compound, space group, experiment, method, remark, formation energy from the elements [eV atom⁻¹]
Zr3S4Te2, "P3m1, no. 156", -, DFT-LDA, -, -1.4
magnesium yttrium carbide MgY3C, "Pm-3m, no. 221", -, DFT (PBEsol), -, -0.2
W3P2N, "R32, no. 155", -, DFT (PBEsol), -, -0.2
La7Tl intermetallic, "Fm-3m, no. 225", -, DFT (PBEsol), -, -0.1
Pt9Al2Ga intermetallic, "P-3m1, no. 164", -, PET-OMat-S (machine-learned potential), -, -0.6
niobium selenide Nb3Se2, "R-3m, no. 166", -, BEEF-vdW, -, -0.2
rubidium lithium fluoride RbLi2F3, "Immm, no. 71", -, PET-MAD-S 1.6 (machine-learned potential), -, -3.1
indium copper antimonide InCuSb2, "Cmmm, no. 65", -, HSE06 hybrid DFT, doubtful: it includes the strain energy of another functional's geometry, 0.1
copper aluminum tin sulfide CuAlSnS4, "I-4, no. 82", -, SevenNet-l3i5 (machine-learned potential), -, -0.6
rubidium sodium niobium oxide Rb2NaNbO4, "I-42m, no. 121", -, DFT-LDA, doubtful: it includes the strain energy of another functional's geometry, -2.4
GaAl4As2Sb3, I-4m2, -, DFT (PBEsol), -, -0.2
Ti2Re intermetallic, "P-3m1, no. 164", -, HSE06 hybrid DFT, doubtful: it includes the strain energy of another functional's geometry, -0.4
rubidium potassium sodium antimonide RbKNaSb, "P63mc, no. 186", -, HSE06 hybrid DFT, -, -0.5
silver scandium selenide AgScSe2, "I-42d, no. 122", -, HSE06 hybrid DFT, -, -1.2
Mg4PdSn intermetallic, "I422, no. 97", -, rMS-RPBEl, -, -0.3
Ca2MgO3, P-3m1, -, DFT (PBEsol), -, -2.9
LaYInAl intermetallic, "F-43m, no. 216", -, rev-vdW-DF2, -, -0.5
ScTlGeBr6, P312, -, r2SCAN meta-GGA, -, -1.4
Cu2MoBr6, R-3, -, r2SCAN meta-GGA, doubtful: it includes the strain energy of another functional's geometry, -0.7
CaPdGa2Ge, I4mm, -, PET-OMat-S (machine-learned potential), -, -0.6
boehmite (HAlO2), "Cmc21, no. 36", "formation enthalpy -2.579 eV/atom (powder, high-temperature oxide-melt calorimetry)", RPA@r²SCAN, -, -2.5
Sc2Si3, Fdd2, -, r2SCAN meta-GGA, -, -0.6
sodium zinc tin telluride Na2ZnSnTe4, "I-4, no. 82", -, DFT (PBEsol), -, -0.5
ZrNbSe2Te2, "P2/m, no. 10", -, vdW-DF3-opt2, -, -0.9